Computed values

PBE+D3(BJ) run on ordered In₀.₅Ga₀.₅Se (R3m, No. 160) (remark: without LO-TO splitting) finished: highest zone-center phonon = 263 cm⁻¹
SevenNet-0 (machine-learned potential) run on ordered Cd₀.₅Mg₀.₅WO₄ (P2, No. 3) (remark: without LO-TO splitting) finished: highest zone-center phonon = 846 cm⁻¹
PBEsol run on LaYAl₂O₆ (Fm3̄m, No. 225) (remark: without LO-TO splitting) finished: highest zone-center phonon = 825 cm⁻¹
MACE-MPA-0 (machine-learned potential) run on ordered Ge₀.₃Si₀.₇ (R3m, No. 160) (remark: without LO-TO splitting) finished: highest zone-center phonon = 416 cm⁻¹; vs experiment: Ge0.3Si0.7 (alloy, Fd-3m): highest zone-centre phonon 499 cm⁻¹ (film, Raman)
SevenNet-0 (machine-learned potential) run on ScMnC₂ (R3̄m, No. 166) (remark: doubtful: it relaxed to a cell whose proportions differ from the given one's by over 8%; without LO-TO splitting) finished: highest zone-center phonon = 551 cm⁻¹
Stillinger-Weber (force field) run on ordered Hg₀.₅Cd₀.₅Se (P3m1, No. 156), +1.5% shear strain between [1-100] and [0001] (remark: without LO-TO splitting) finished: highest zone-center phonon = 249 cm⁻¹
PBE run on AlB2-type TaB₂ (P6/mmm, No. 191), +0.75% biaxial strain in the (0001) plane (remark: without LO-TO splitting) finished: highest zone-center phonon = 767 cm⁻¹
MACE-MPA-0 (machine-learned potential) run on Ni₃In₃Sn₂ (Pmm2, No. 25) (remark: without LO-TO splitting) finished: highest zone-center phonon = 275 cm⁻¹
PBEsol run on Ba2TiNbO6 (P4/mmm), at 7.5 GPa (remark: without LO-TO splitting) finished: highest zone-center phonon = 651 cm⁻¹
SevenNet-l3i5 (machine-learned potential) run on CrSeO₄ (C2/c, No. 15) (remark: without LO-TO splitting) finished: highest zone-center phonon = 838 cm⁻¹
PBE+D3(BJ) run on AuSbS₂ (P4mm, No. 99), -1.2% uniaxial strain along [110] (remark: without LO-TO splitting) finished: highest zone-center phonon = 330 cm⁻¹
PBE+D3(BJ) run on TaTe₂ (P6₃/mmc, No. 194) (remark: without LO-TO splitting) finished: highest zone-center phonon = 218 cm⁻¹
PET-MAD-S 1.6 (machine-learned potential) run on Pb₆C₅Ge (R3, No. 146) (remark: without LO-TO splitting) finished: highest zone-center phonon = 479 cm⁻¹
PBEsol run on Sb₂S₃, sheet, +0.5% biaxial strain in its plane (remark: without LO-TO splitting) finished: highest zone-center phonon = 286 cm⁻¹
PBEsol run on SrSc₂ZrO₆ (R32, No. 155) (remark: without LO-TO splitting) finished: highest zone-center phonon = 725 cm⁻¹
EAM (force field) run on CoPtAl (P3m1, No. 156) (remark: doubtful: it relaxed to a cell whose proportions differ from the given one's by over 8%; without LO-TO splitting) finished: highest zone-center phonon = 294 cm⁻¹